Calculations on TiVSi$_{4}$ (F222) (ε$_{biax}$ = +1% in the (100) plane) with GGA-PBE yield a mean atomic volume of 13.7 Å³ per atom. With GGA-PBEsol, we obtain for ordered SnSe$_{0.5}$S$_{0.5}$ (P4/mmm) a ΔH$_{f}$ of -0.44 eV atom⁻¹. With PBE+D3(BJ), we obtain for Hf3Zr2Se10 (P-3m1) (-0.5% biaxial strain in the (0001) plane) (remark: doubtful: the gap is so narrow that the bands may be crossed or inverted) a theoretical band gap of 0.12 eV. When unstrained SiO2 (α-tridymite, triclinic (pseudo-orthorhombic), P1) is measured, the density is 2.281 g/cm³. Calculations on silica (SiO$_{2}$) (P1) (ε$_{biax}$ = -1% in the (001) plane) with GGA-PBEsol yield a lattice parameter along the a axis of 4.900 Å, a b of 7.060 Å, a length of lattice vector c of 7.194 Å, a density ρ of 1.935 g cm⁻³, an average nearest-neighbour interatomic distance of 1.629 Å and a min. Si–1NN distance of 1.617 Å. With PET-OMat-S (machine-learned potential), we obtain for Hf$_{3}$VWC$_{5}$ (R3m) (remark: without LO-TO splitting) a highest optical phonon frequency at Γ of 681 cm^-1. In the lab, unstrained GeS0.5Se0.5 (alloy, Pnma) shows a band gap of 1.38 eV (polarised absorption and photoreflectance). With GW (G₀W₀@PBE), we obtain for ordered GeS$_{0.5}$Se$_{0.5}$ (Pmn2$_{1}$) (-1% [100] uniaxial strain) a theoretical band gap of 1.09 eV. With SCAN, we obtain for GeSn5N8 (F-43m) (+1.5% uniaxial strain along [001]) a theoretical lowest direct band-gap energy E$_{dir}$ of 0.591 eV. With r2SCAN+SOC, we obtain for Ge$_{5}$C$_{7}$ (P3m1) (ε$_{biax}$ = -3% in the (0001) plane) an electronic density of states near the Fermi level (within about 0.4 eV) of 0.137 states/eV per atom. Calculations on TlCrMn$_{2}$O$_{6}$ (P2$_{1}$/c) with r²SCAN yield a maximum atom-resolved spin moment of 3.780 Bohr magnetons. With GGA-PBE, we obtain for PbGeSi$_{4}$N$_{8}$ (Pm) a mean atomic volume of 12.1 Å³ per atom. Calculations on cubic barium zirconate (ε$_{biax}$ = +2% in the (111) plane) with GGA-PBE yield a strain energy per atom of 10.07 meV atom⁻¹ and an average in-plane normal stress (+ tensile, − compressive) of 5.472 GPa. With r²SCAN, we obtain for Ge$_{2}$Sc$_{2}$S$_{2}$Te$_{3}$ (Cm) (pressurized to 1.5 GPa) a theoretical lowest direct band-gap energy E$_{dir}$ of 0.731 eV.